Calculated properties

* α-Al4SiC4, +3% uniaxial strain along [1-100], other dimensions held: HSE06 computed smallest direct gap 2.543 eV, strain energy 11.40 meV per atom, uniaxial stress (tension positive) 10.60 GPa [lab value: unstrained Al4SiC4 (hexagonal wurtzite-type Al4SiC4, P63mc): smallest direct gap = 3.2 eV (phase modulated spectroscopic ellipsometry)]
* InBiCl6 (No. 149): rVV10 computed smallest direct gap 3.235 eV
* InAuI2 (No. 12), +0.5% uniaxial strain along [100]: TPSS computed smallest direct gap 1.259 eV
* ordered Sn0.25Si0.75 (No. 31): PBEsol+SOC (remark: doubtful: the gap is so narrow that the bands may be crossed or inverted) computed smallest direct gap 0.164 eV